{"compound": "tetragonal GeHf2", "space_group": "No. 140", "system": "+4.5% uniaxial strain along [100]", "method": "rev-vdW-DF2", "strain-induced change in total energy [meV per atom]": 24.13, "uniaxial stress σ (positive in tension) [GPa]": 8.847}
{"compound": "monoclinic AlGaN2", "space_group": "No. 8", "system": "+0.75% uniaxial strain along [100]", "method": "SevenNet-l3i5 (machine-learned potential)", "strain-induced change in total energy [meV per atom]": 0.512, "uniaxial stress σ (positive in tension) [GPa]": 1.960}
{"compound": "orthorhombic InSTl", "space_group": "No. 63", "method": "PET-MAD-S 1.6 (machine-learned potential)", "B_0 [GPa]": 29}
{"compound": "tetragonal C3Si7", "space_group": "No. 119", "method": "DFT-r2SCAN", "lowest optical-branch frequency at the BZ center (negative for an imaginary mode) [1/cm]": -638.0}
{"compound": "tetragonal In2Pd3", "space_group": "No. 139", "method": "LAK", "remark": "doubtful: it includes the strain energy of another functional's geometry", "ΔE_f [eV per atom]": -0.46}
{"compound": "cubic NiPdSnTi", "space_group": "No. 216", "method": "OFR2", "ΔE_f [eV per atom]": -0.48}
{"compound": "cubic AlRu7", "space_group": "No. 225", "method": "r2SCAN+rVV10", "atomic volume [Å³/atom]": 13.5}
{"compound": "tetragonal AgW4", "space_group": "No. 87", "method": "r2SCAN+SOC", "remark": "doubtful: the average over energy may be far from the value at the Fermi level itself, and can even change the other way", "DOS near E_F (about ±0.2 eV) [states/eV per atom]": 0.683}
{"compound": "monoclinic CuSe2Y", "space_group": "No. 10", "method": "DFT-r2SCAN", "remark": "without LO-TO splitting", "ω_max(Γ) [1/cm]": 217}
{"compound": "tetragonal Ni2Si2Yb", "space_group": "No. 139", "method": "OFR2", "DOS near E_F (about ±0.2 eV) [states/eV per atom]": 0.586}
{"compound": "tetragonal AlPt2Rh", "space_group": "No. 123", "method": "DFT-HSE06", "DOS near E_F (about ±0.2 eV) [states/eV per atom]": 0.432, "⟨v_F⟩ [10⁵ m/s]": 6.664, "G_Hill [GPa]": 120.1, "aggregate Young's modulus Y (VRH) [GPa]": 310.6, "elastic tensor component C11 [GPa]": 361.6, "elastic tensor component C12 [GPa]": 212.6}
{"compound": "tetragonal CIrRh2Y", "space_group": "No. 123", "method": "DFT-PBEsol", "lowest optical-branch frequency at the BZ center (negative for an imaginary mode) [1/cm]": 87.30}
{"compound": "Pb", "space_group": "Fm-3m", "experimental value": "volume 30.32 Å³/atom (diffraction)", "method": "DFT-PBEsol", "atomic volume [Å³/atom]": 29.9}
{"compound": "trigonal Nb2C (niobium hemicarbide)", "space_group": "No. 164", "method": "HSE03", "atomic volume [Å³/atom]": 13.9}
{"compound": "tetragonal AlCuSe4Si", "space_group": "No. 82", "method": "DFT-HSE06", "atomic volume [Å³/atom]": 22.9}
{"compound": "orthorhombic CdPb2S3", "space_group": "No. 71", "system": "+4.5% biaxial strain in the (001) plane", "method": "optB88-vdW", "atomic volume [Å³/atom]": 26.3}
{"compound": "trigonal Al3AsSb2", "space_group": "No. 156", "system": "at 0.5 GPa", "method": "DFT-HSE06", "calculated band-gap energy [eV]": 1.13}
{"compound": "In3Al2As2Sb3", "space_group": "R3m", "method": "HSEsol", "atomic volume [Å³/atom]": 29.2}
{"compound": "tetragonal HfRh2Zn", "space_group": "No. 139", "system": "on the lattice of TaRh2Zn", "method": "DFT (LDA)", "DOS near E_F (about ±0.2 eV) [states/eV per atom]": 0.403, "⟨v_F⟩ [10⁵ m/s]": 6.330}
{"compound": "SrTiSi2O7", "space_group": "Cmcm", "method": "r2SCAN+D3(BJ)", "atomic volume [Å³/atom]": 12.3}
{"compound": "tetragonal Mg4OP2", "space_group": "No. 139", "method": "MS-PBEl", "atomic volume [Å³/atom]": 15.8}
{"compound": "2H delafossite copper aluminum dioxide", "system": "+1% biaxial strain in the (11-20) plane", "method": "GLLB-SC", "calculated minimum vertical band gap [eV]": 4.031}
{"compound": "CrAl2Ga2", "space_group": "Fmmm", "method": "DFT (LDA)", "θ_D from the mean sound velocity [K]": 510.1}
{"compound": "tetragonal In4P3Sb", "space_group": "No. 121", "method": "DFT-r2SCAN", "ΔE_f [eV per atom]": -0.31}
{"compound": "orthorhombic Al2SiTi", "space_group": "No. 63", "method": "DFT-PBEsol", "DOS near E_F (about ±0.2 eV) [states/eV per atom]": 0.321, "G_Hill [GPa]": 60.91, "aggregate Young's modulus Y (VRH) [GPa]": 155.9, "isotropic Poisson ratio (VRH)": 0.280, "polycrystalline longitudinal elastic wave velocity v_l [km s⁻¹]": 7.499, "polycrystalline transverse sound velocity [km s⁻¹]": 4.149}
{"compound": "trigonal C6Hf2Ta3V", "space_group": "No. 164", "method": "SevenNet-l3i5 (machine-learned potential)", "ΔE_f [eV per atom]": -0.75}
{"compound": "trigonal AgIn3La2", "space_group": "No. 156", "method": "DFT-PBEsol", "DOS near E_F (about ±0.2 eV) [states/eV per atom]": 0.269, "G_Hill [GPa]": 36.11, "aggregate Young's modulus Y (VRH) [GPa]": 90.51, "elastic tensor component C11 [GPa]": 117.6, "elastic tensor component C12 [GPa]": 53.93, "elastic tensor component C13 [GPa]": 37.93}
{"compound": "hexagonal Al4Ge2La3", "space_group": "No. 189", "method": "DFT-PBEsol", "atomic volume [Å³/atom]": 22.4}
{"compound": "tetragonal BeTe4Zn3", "space_group": "No. 115", "system": "+2.4% biaxial strain in the (100) plane, other dimensions held", "method": "DFT-r2SCAN", "strain-induced change in total energy [meV per atom]": 11.60, "⟨σ_∥⟩ (tension positive) [GPa]": 2.717}
{"compound": "Cd2Zn4S3Se3", "space_group": "P3m1", "method": "DFT-PBEsol", "θ_D from the mean sound velocity [K]": 259.6}
{"compound": "MgY2Li", "space_group": "P4mm", "method": "WC", "DOS near E_F (about ±0.2 eV) [states/eV per atom]": 1.234, "⟨v_F⟩ [10⁵ m/s]": 2.131}
{"compound": "orthorhombic Al3GaN4", "space_group": "No. 38", "system": "+1% uniaxial strain along [100]", "experimental value": "Al0.75Ga0.25N (alloy, wurtzite, P63mc): band gap 5.25 eV (film, 300 K, deep-UV photoluminescence)", "method": "evGW0@PBEsol", "calculated minimum vertical band gap [eV]": 4.664}